First-principles data

We ran r²SCAN on the (111) surface of ZrW2 in Fd-3m and found that its work function is 3.00 eV.

When AuBe5-type HfNi5 (double counting: fixed, bands: r2scan, kelvin: 600) is calculated with r²SCAN+DMFT at 600 K with a fixed double counting, the percentage of magnetic-ion-derived states at the poorer edge of the DMFT gap Eg, reported as 0 if Eg is zero or set by a wide band is 0.00 %.

We ran PBEsol on B1 thorium(IV) carbide and found that its D_calc is 10.92 g cm⁻³, its E_hull (compound itself excluded from the hull) is 29 meV per atom and its DOS at the Fermi level is 0.55 per eV per atom. As measured, ThC (Fm-3m) has a density of 10.65 g/cm³ (given as specific gravity).

When Sr2Sn in Pnma is calculated with HSEsol, the cell volume per atom is 37.0 A^3/atom. When Sr2Sn (Pnma) is measured, the volume is 37.95 Å³/atom (diffraction).

When VNiGe in Pnma is calculated with r²SCAN, the net spin moment is 0.00 μB per atom.

We ran r²SCAN on FeCo3Ga4 in Im-3m, no. 229 and found that its cell volume per atom is 11.9 A^3/atom.

When NiFeS4 in P2_1/c, no. 14 is calculated with r²SCAN, the shear modulus is 101 GPa and the Young's modulus of elasticity is 235 GPa.

We ran r²SCAN+DMFT at 600 K with a fixed double counting, paramagnetic on antiperovskite Ti3TlC and found that its DMFT bandgap Eg in the PM phase is 0.0 eV, its m*/m_band (DMFT) is 1.34, its linear specific-heat coefficient γ (DMFT, per f.u.) is 14.3 mJ/(mol K²), its max. local √⟨m_z²⟩ (DMFT) is 1.59 μB and its max. long-lived local moment mz (DMFT, PM phase) is 0.23 μB.